DFT results

Cu2CdSnS2Se2 (C2), -0.75% biaxial strain in the (001) plane / r²SCAN / distance from sulfur to the furthest atom in its first coordination sphere 2.553 Å / lattice strain perpendicular to the (001) planes 0.855 %
Ti₆AgAl (#187) / PBEsol (remark: doubtful) / room-temperature resistivity 171.3 micro-ohm cm
AlB2-type HfB2 (P6/mmm), +0.75% biaxial strain in the (10-10) plane / r²SCAN (remark: without LO-TO splitting) / highest optical phonon frequency at Γ 818 cm-1
IrCuIn₂ (#47) / PBEsol / Poisson's ratio (Voigt–Reuss–Hill average) 0.367 / v_L (polycrystal) 4.050 km s⁻¹ / aggregate shear-wave velocity V_S 1.854 km s⁻¹ / Debye temperature (elastic) 244.2 K
Li2S (Pnma), -1% biaxial strain in the (100) plane / r²SCAN / mean atomic volume 14.2 Å^3/atom; vs expt.: unstrained Li2S (Fm-3m): volume 15.62 Å³/atom (diffraction)
NaMg2Cd2P3 (R-3m) / PBEsol / electron band mass 0.08 m_e
Ba₂GeTe₄ (#11) / DD-r2SCANH / calculated E_g 1.54 eV
In₆AlAs₆P (#160) / r²SCAN / softest optical mode frequency at q = 0 (negative if unstable) 27.01 cm-1 / mean phonon thermal conductivity κ_ph at a temperature of 300 K 16.56 W m⁻¹ K⁻¹ / κ_ph(300 K) perpendicular to the c axis 18.64 W m⁻¹ K⁻¹ / directionally averaged lattice thermal conductivity at 300 K without isotope scattering 16.58 W m⁻¹ K⁻¹
BaPO₃ (#225) / vdW-DF2 / electron band mass 0.30 m_e
A15 Nb₃Rh / PET-OMAD-S (machine-learned potential) / G_Hill 73.00 GPa / E_VRH 193.3 GPa / C11 320.3 GPa / C12 114.1 GPa / C44 57.76 GPa / highest phonon frequency at q = 0 for the cell used in the calculation 261.6 cm-1
NaTlS₂ (#187) / PBEsol / E_f -0.52 eV per atom
GePbCSn (#115) / r²SCAN (remark: without LO-TO splitting) / highest optical phonon frequency at Γ 473 cm-1
Sc₂AlN₃ (#164), (0001) biaxial strain, ε = +0.8% / r²SCAN / lattice strain perpendicular to the (0001) planes -0.295 %
B₇N₆Sb (#160) / PBEsol (remark: doubtful: the cell is unstable against strain in DFT) / C11 681.7 GPa / C12 144.8 GPa / C13 12.44 GPa / C33 239.3 GPa / C44 -430.6 GPa
Ga₂TaBiO₈ (#65), at the lattice parameters of Ga₂TaSbO₈ / r²SCAN (remark: doubtful) / mean high-frequency relative permittivity 5.151 / long-wavelength refractive index n_∞ averaged over polarisation directions 2.270
GaB2 (P6/mmm) / PBEsol / average DOS within approximately ±0.4 eV of the Fermi level 0.163 states/eV per atom / highest phonon frequency at q = 0 for the cell used in the calculation 891.3 cm-1